DFT results

formula  symmetry  case  measured  functional  remark  result
YVO3  Pnma, #62  -  a = 5.605, b = 7.573, c = 5.277 Å (295 K, synchrotron powder diffraction, on the paper's own axes)  HSE06 hybrid DFT  -  unit-cell edge length a 5.656 Å; b lattice parameter 7.522 Å; lattice parameter c 5.260 Å; D_calc 5.575 g/cm^3; average nearest-neighbor distance 2.027 Å; smallest interatomic separation 1.972 Å
NbPd14Ag  P4/mmm, #123  neutral V_Pd (site 3 of 5), 32-atom cell, from the pure elements  -  r²SCAN+SOC  -  energy of formation 1.51 eV
Sr5Ca3Ni2S12  R32, #155  -  -  DFT (PBEsol)  doubtful: the gap is so narrow that the bands may be inverted  reciprocal of the direction-averaged inverse hole effective mass 0.710 m0
MnNiSe2  P-3m1, #164  (10-10) surface, 12.6 Å film  -  DFT-LDA  doubtful  workfunction 5.35 eV
MgGa2Te4  R-3m, #166  neutral Mg_Te (4-fold site), 28-atom cell  -  r²SCAN+D3(BJ)  -  theoretical largest energy gap near the Fermi level 0.291 eV; theoretical HOMO-LUMO energy gap ΔEHL 0.000 eV
Zr5NbC5  C2/m  (100) surface, 4.9 Å film  -  HSE06 hybrid DFT  -  theoretical Eg 0.00 eV
CaNb2Ir2  I4/mmm, #139  Sc_Nb, 1 in 10  -  r2SCAN meta-GGA  -  unit-cell edge length a 4.457 Å; lattice parameter c 10.42 Å; mean dopant-site bond length (CN = 4) 2.690 Å; ΔV_atom/V_atom 0.464 %
BeTl2GeTe4  I-42m, #121  (001) surface, 9.8 Å film  -  DFT (PBEsol)  -  theoretical Eg 0.00 eV